the gallium aluminum nitride GaAl2N3 (space group Immm) was studied in HSE06, where its computed bandgap energy equals 4.12 eV. Experiment gives GaAl2N3 (alloy, P63mc) a band gap of 4.87 eV (film, optical transmittance and reflectance).

Within B3LYP, the lithium yttrium sulfide LiYS2 (space group P4/mmm) is found to have a computed bandgap energy of 1.75 eV.

La3 S3 Se1 Te2 Tl3 (space group Cm) was studied in evGW@r²SCAN, where its computed bandgap energy equals 3.20 eV.

Sc6Sn2SiTe3 (space group C2/m) (at 2 GPa) was studied in r2SCAN, where its computed bandgap energy equals 0.00 eV.

Within HSE06, the silver hafnium chloride Ag2HfCl6 (space group R-3) is found to have a computed bandgap energy of 4.46 eV.

the lead tin telluride PbSn3Te4 (space group Cmmm) was studied in PBEsol, where its computed bandgap energy equals 0.00 eV.

the cesium silver titanium telluride Cs2Ag2TiTe4 (space group C222) was studied in DD-RSH-CAM, where its computed bandgap energy equals 2.11 eV.

C15 MgZn2 (space group Fd-3m) was studied in PBEsol, where its computed bandgap energy equals 0.00 eV. In experiments on MgZn2 (P63/mmc), the band gap is 0 eV (metallic, no gap).

Within HSEsol, the palladium phosphide PdP2 (space group C2/c) (with the lattice vectors of NiP2) is found to have a computed bandgap energy of 0.92 eV. As measured, unstrained PdP2 (C2/c) has a band gap of 0.65 eV.

Mg2 O6 Sr1 Te1 (space group R-3) (external pressure of 10 GPa) was studied in GW (G₀W₀@HSE06), where its computed bandgap energy equals 6.92 eV.

Within optB86b-vdW, SrMgZn2F8 (space group Cmmm) is found to have a computed bandgap energy of 4.77 eV.

Within BEEF-vdW, the Ca-Ag compound Ca3Ag (space group P-6m2) (with the lattice vectors of Ca3Mg) is found to have a computed bandgap energy of 0.00 eV.

the Pt-Ag compound Pt5Ag3 (space group R-3m) was studied in optB88-vdW, where its computed bandgap energy equals 0.00 eV.

Within MVS, the tantalum tungsten molybdenum sulfide TaWMo2S8 (space group P3m1) (ε_biax = +1% in the (0001) plane) is found to have a computed bandgap energy of 0.00 eV.

As3 Ga7 Sb4 (space group R3m) (with the lattice vectors of In7As3Sb4) was studied in PBEsol, where its computed bandgap energy equals 0.00 eV.

the Ba-Pt-Sn compound BaPtSn3 (space group I4mm) was studied in HSE12s, where its computed bandgap energy equals 0.00 eV.

Within TPSS, KH2PO3S (space group Cm) is found to have a computed bandgap energy of 5.07 eV.

the magnesium cadmium zinc oxide Mg2CdZnO4 (space group P4mm) (ε_biax = -3% in the (001) plane) was studied in LDA, where its computed bandgap energy equals 0.28 eV.

Within HSE06, C4 Mo1 Si2 V1 (space group P3m1) (with the lattice vectors of WMoSi2C4) is found to have a computed bandgap energy of 0.00 eV.

I1 Li1 O6 Sr2 (space group R-3) was studied in PBEsol, where its computed bandgap energy equals 2.61 eV.

Within HSE06, CdHg3Zn2Se6 (space group P3m1) is found to have a computed bandgap energy of 0.59 eV.

hexagonal CdSe (external pressure of 6 GPa) was studied in PBEsol, where its computed bandgap energy equals 0.72 eV. When CdSe (hexagonal, P63mc) at ambient pressure is measured, the band gap is 1.7 eV.

Within LDA, the yttrium gallium iodide YGaI4 (space group C2/m) is found to have a computed bandgap energy of 1.08 eV.

Within optPBE-vdW, zincblende AlP (ε_biax = -3% in the (111) plane) is found to have a computed bandgap energy of 1.48 eV. Measurements on unstrained AlP (zincblende, F-43m) find a band gap of 2.45 eV (298 K, indirect).

Within HSE06, the tantalum arsenide TaAs (space group I4_1md) ([001]–[110] shear strain: +1.5%) is found to have a computed bandgap energy of 0.00 eV.

Within WC, Ti4SiC2Sb (space group P-6m2) is found to have a computed bandgap energy of 0.00 eV.

the tin lead silicide Sn2PbSi (space group P3m1) (external pressure of 4.5 GPa) was studied in r2SCAN, where its computed bandgap energy equals 0.00 eV.

the tungsten molybdenum telluride WMo3Te8 (space group Imm2) (ε_biax = +1.5% in the (010) plane) was studied in GW (G₀W₀@r²SCAN), where its computed bandgap energy equals 1.05 eV.

the indium aluminum oxide InAlO3 (space group R3m) (ε_biax = -1.2% in the (11-20) plane) was studied in HSE06, where its computed bandgap energy equals 3.96 eV.

Within evGW0@r²SCAN, the sodium lithium cadmium oxide NaLiCdO2 (space group C2/m) is found to have a computed bandgap energy of 2.78 eV.

Within HSE06, wurtzite MgTe (+1.5% biaxial strain parallel to (0001), zero out-of-plane strain) is found to have a computed bandgap energy of 3.11 eV. Measurements on unstrained MgTe (β, wurtzite, P63mc) find a band gap of 3.49 eV (direct).

Within HSE06, CaMg3Se4 (space group Pm-3m) is found to have a computed bandgap energy of 2.35 eV.